First-principles data

DFT (r2SCAN) gives Y3IrCu3 (C2/m) a hyperbolic bandwidth of 0.00 eV and an average interband contribution to Im(ε) in the 800–2500 nm range of 37.
r2SCAN+rVV10 predicts that Y3Se4 (I4/mmm) has a (ρλ)_max (worst transport axis) of 36.8 ×10⁻¹⁶ Ω m².
DFT (r2SCAN) predicts that Y2Pd4CuSb3 (P-4m2) has a Drude plasma frequency of 3.87 eV, an RMS Fermi velocity of 5.09 ×10⁵ m/s, a ρ0λ product of 17.9 ×10⁻¹⁶ Ω m², an ωp,min of 3.34 eV, a plasma frequency along the direction where it is highest of 4.12 eV and an electrical resistivity times electron mean free path (ρ·λ) for transport along the best axis of 15.9 ×10⁻¹⁶ Ω m².
DFT (r2SCAN) predicts that MgIr2Ge (P4/mmm) has a per-atom electron population of the occupied Ir(5d) states of 8.3, a band center ε_5d − EF of occupied Ir states of -3.29 eV, a per-atom electron population of the occupied Ge(4s) states of 1.4, a band center ε_4s − EF of occupied Ge states of -10.47 eV, a per-atom electron population of the occupied Ge(4p) states of 3.0 and a band center ε_4p − EF of occupied Ge states of -5.34 eV.
DFT (r2SCAN) predicts that CaIrZnGe (R3m) has an imaginary part of the interband dielectric function at 0.5 eV of 42, an imaginary part of the interband dielectric function at 0.75 eV of 28, an imaginary part of the interband dielectric function at 1 eV of 31, an imaginary part of the interband dielectric function at 1.25 eV of 28, an imaginary part of the interband dielectric function at 1.5 eV of 28 and an imaginary part of the interband dielectric function at 2 eV of 9.7.
DFT (r2SCAN) predicts that La2CoRuGe2 (P-4m2) has a N(EF) of 0.47 per eV per atom.
DFT (r2SCAN) gives Pd13Cu2 (P-1) a volume per atom of 14.6 Å³/atom.
DFT (r2SCAN) gives PdAu14Sn (Amm2) an orbital-resolved DOS at EF for Pd 4d (eV⁻¹ per Pd atom) of 0.30, an orbital-resolved DOS at EF for Au 5d (eV⁻¹ per Au atom) of 0.089, an orbital-resolved DOS at EF for Sn 5s (eV⁻¹ per Sn atom) of 0.089 and an orbital-resolved DOS at EF for Sn 5p (eV⁻¹ per Sn atom) of 0.52.
DFT (r2SCAN) predicts that EuCo2Ga3 (Cmcm) has an imaginary part of the interband dielectric function at 3 eV of 13 and an imaginary part of the interband dielectric function at 5 eV of 9.3.
DFT (r2SCAN) predicts that WFe4Al3 (P4/mmm) has a volume per atom of 12.8 Å³/atom.
DFT (r2SCAN) predicts that Co3Ge (Pm-3m) has a ⟨q_Bader⟩(Co) of 0.04 e and a ⟨q_Bader⟩(Ge) of -0.11 e.
When Nb3O7F (Cmmm) is measured, the band gap is 3.39 eV (powder, UV-Vis diffuse reflectance). hybrid DFT (HSE06) gives Nb3O7F (Cmmm) a calculated smallest direct band-gap energy Eg,dir of 2.76 eV and a calculated electronic band gap Eg with SOC included of 2.21 eV.